Calculated properties

| crystal | space group | system | method | remark | result | experimental value |
|---|---|---|---|---|---|---|
| monoclinic NiPS3 (nickel phosphorus trisulfide) | C2/m, no. 12 | - | PBE+D3(BJ) | not the ground state | cell length a 5.763 angstrom; unit cell dimension b 9.972 angstrom; lattice parameter c 6.454 angstrom; crystallographic density Dx 3.489 g/cm^3; mean nearest-neighbor separation 2.120 angstrom; conventional unit cell angle β 107.5 deg | a = 5.816, b = 10.074, c = 6.621 Å (monoclinic layered, single crystal, 293 K, single-crystal XRD, on the paper's own axes) |
| rhombohedral Fe3Mn3Si2 | R3m, no. 160 | Cr substitutional on Mn (CrMn) (next to 4 Fe and 4 Mn), 16.7% Cr-doped | GGA-PBE | doubtful | cell length a 3.954 angstrom; lattice parameter c 19.38 angstrom; average distance from the dopant site to its 8 nearest neighbors 2.413 angstrom; volume change per atom -0.590 % | - |
| γ′-PdFe3N | - | - | GGA-PBE | - | cell length a 3.858 angstrom; crystallographic density Dx 8.324 g/cm^3; mean nearest-neighbor separation 2.089 angstrom; average distance from Fe to its 2 nearest neighbors 1.929 angstrom | a = 3.866 Å (perovskite-like, M on 1a corner site) |
| GeSiCSn | P3m1 | N substituting for C, 11.1% N | GGA-PBE | - | cell length a 3.762 angstrom; lattice parameter c 6.218 angstrom; ⟨dNN⟩ at the dopant site 1.843 angstrom; volume change per atom 0.424 % | - |